Computed values

PET-OMat-S (machine-learned potential) gives Ta<sub>2</sub>ZnO<sub>6</sub> [C2/m] a G<sub>Hill</sub> of 34.75 GPa, an aggregate Young's modulus Y (VRH) of 94.59 GPa, a highest Γ-point phonon frequency of the simulation cell of 842.3 cm⁻¹, a polycrystalline Poisson's ratio ν (Hill average) of 0.361, an isotropic aggregate V<sub>P</sub> of 4.583 km/s and a transverse wave speed c<sub>T</sub> in a polycrystalline solid of 2.138 km/s.
DFT-PBEsol gives a (010)-oriented TiCuTlTe<sub>3</sub> surface [P2<sub>1</sub>/m] (7.8 Å film) an ionization potential (IP) of 4.92 eV.
PBEsol+D3(BJ) predicts that Se<sub>Te</sub><sup>0</sup> in Zn<sub>3</sub>Se<sub>2</sub>Te [P3m1] (24-atom cell, from the pure elements) (remark: doubtful: it includes the strain energy of another functional's geometry) has a defect formation enthalpy ΔH<sub>f</sub> of -0.67 eV.
DFT-PBEsol predicts that Al<sub>Zn</sub> (site 2 of 3) in Zn<sub>3</sub>Mg<sub>3</sub>S<sub>4</sub>Se<sub>2</sub> [P3m1] (1 in 12) (remark: doubtful: the moment doesn't fit the electron count, so bands are partly filled on this k-mesh) has a total magnetization of the cell of 0.552 Bohr magnetons and a largest local spin magnetic moment μ<sub>spin</sub> of 0.045 Bohr magnetons.
r²SCAN+D3(BJ) predicts that Al<sub>2</sub>GaTe<sub>3</sub> [C2/m] has a ΔE<sub>f</sub> of -0.44 eV atom⁻¹.
DFT-HSE06 predicts that defect stannite Ga<sub>2</sub>ZnSe<sub>4</sub> has a calculated widest band gap in the vicinity of the Fermi level of 2.090 eV and a calculated highest occupied to lowest unoccupied eigenvalue gap of 2.090 eV. As measured, Ga2ZnSe4 (I-42m) has a band gap of 2.44 eV (defective stannite, single crystal, 0 K, temperature-dependent optical absorption).
r²SCAN+SOC gives Bi<sub>2</sub>Ag<sub>9</sub>Y [P-1] a density of states N(E) averaged over approximately E<sub>F</sub> ± 0.4 eV of 0.403 states/eV per atom.
PET-OMat-S (machine-learned potential) gives Sc<sub>Zr</sub> in Zn<sub>9</sub>Zr<sub>2</sub>Y [C2/m] (1 in 6) a substitution energy of -0.07 eV.